Computed values

* monoclinic InSc₂N [C2/m]: r²SCAN length of lattice vector a 5.663 Å, unit-cell edge length b 3.271 Å, lattice parameter c 7.629 Å, mass density 5.305 g/cm³, mean nearest-neighbour distance 2.460 Å, average distance d_avg from N to the 6 nearest atoms 2.238 Å
* hexagonal Ti₃Zr₃Ge₂As [P6̄2m]: PET-MAD-S 1.6 (machine-learned potential) lowest q = 0 optical phonon frequency ν_opt (minus sign if imaginary) 117.2 1/cm
* tetragonal Ir₂CdGe₂ [I4/mmm]: r²SCAN average DOS within approximately ±0.2 eV of the Fermi level 0.269 states/eV per atom, second-order elastic constant C11 194.8 GPa, second-order elastic constant C12 161.3 GPa, second-order elastic constant C13 108.3 GPa, second-order elastic constant C33 241.2 GPa, second-order elastic constant C44 -0.28 GPa
* monoclinic Tl₂HSBr [P2₁/m]: r²SCAN ⟨ε_∞⟩ 5.632, direction-averaged n(0) 2.373
* orthorhombic AlGa₂NP₂ [Imm2], P = 8 GPa: PBEsol calculated minimum direct band gap 0.440 eV
* monoclinic Ca₃P₂O₈ [C2/m]: HSE06+BSE lowest direct exciton binding energy 0.825 eV, BSE refractive index at 589 nm 1.816 [measured: Ca3P2O8 (phase not stated): refractive index = 1.629 (at 589 nm)]
* HfFe5 [F-43m], +3.6% uniaxial strain along [110], other dimensions held: PBEsol average DOS within approximately ±0.2 eV of the Fermi level 0.785 states/eV per atom, spin polarization near E_F -20.20 %, maximum site-projected spin moment 2.870 μ_B, E_strain 13.92 meV per atom, axial stress under uniaxial loading (tensile positive) 9.953 GPa
* orthorhombic AuAg₃La₂Si₄ [C222], P = 4.5 GPa: r²SCAN mean atomic volume 18.9 Å^3/atom
* tetragonal Pd₄Ag₄Ge [I4/mmm], using the Cu₄Ag₄Ge cell parameters: r²SCAN (remark: without LO-TO splitting) top zone-centre optical mode 212 1/cm
* tetragonal SnZn₂AuNa [I4mm]: HISS average DOS within approximately ±0.2 eV of the Fermi level 0.374 states/eV per atom
* orthorhombic CuTi [Cmmm]: SOGGA enthalpy of formation -0.06 eV/atom [measured: CuTi (P4/nmm): formation enthalpy = -22.2 kJ/mol (powder, calorimetry)]
* triclinic zinc metatitanate (ZnTiO₃) [P1̄], +2% equibiaxial strain in (001), other strain components zero: r²SCAN (remark: without LO-TO splitting) top zone-centre optical mode 841 1/cm
* rock salt zinc oxide [Fm3̄m], +1% uniaxial strain parallel to [001]: PET-OMat-S (machine-learned potential) lowest q = 0 optical phonon frequency ν_opt (minus sign if imaginary) 175.2 1/cm
* orthorhombic Sc₄AsSe₃ [Cmmm]: HSE06 lowest q = 0 optical phonon frequency ν_opt (minus sign if imaginary) 86.03 1/cm
* zinc blende aluminum arsenide, +2% (111) biaxial strain: PBEsol+D4 static ε_r 11.7 [measured: unstrained AlAs (zincblende, F-43m): static permittivity = 10.1 (300 K)]
* Ga3AlNAs3 [Cm]: PBEsol average Ga-site bond length (first coordination sphere) 2.316 Å
* cubic YLiK₂I₆ [Fm3̄m]: WC enthalpy of formation -1.68 eV/atom
* Fe2Al3 [P-3m1]: HISS total magnetic moment per atom 0.00 Bohr magnetons per atom
* rhombohedral PbInSb₂ [R3̄m]: HISS lowest q = 0 optical phonon frequency ν_opt (minus sign if imaginary) 64.94 1/cm
* monoclinic Al₂CuSe₃I [Cm]: PBEsol mean atomic volume 24.7 Å^3/atom
* orthorhombic WNb₂CN₂ [Amm2], +4.5% shear, axes [010] and [001]: r²SCAN mean nearest-neighbour distance 2.191 Å, minimum first-shell distance around C 2.219 Å, distance from carbon to the furthest atom in its first coordination sphere 2.255 Å
* trigonal Zr₂Hf₂P [P3̄m1]: SevenNet-l3i5 (machine-learned potential) mean atomic volume 22.0 Å^3/atom
* monoclinic SnHgAg₂STe₃ [Cm], P = 4 GPa: PBEsol length of lattice vector a 8.494 Å, unit-cell edge length b 8.747 Å, lattice parameter c 7.283 Å, mass density 7.185 g/cm³, mean nearest-neighbour distance 2.545 Å, minimum first-shell distance around S 2.402 Å
* cubic InAgAuY [F4̄3m]: PET-OMat-S (machine-learned potential) lowest q = 0 optical phonon frequency ν_opt (minus sign if imaginary) 71.76 1/cm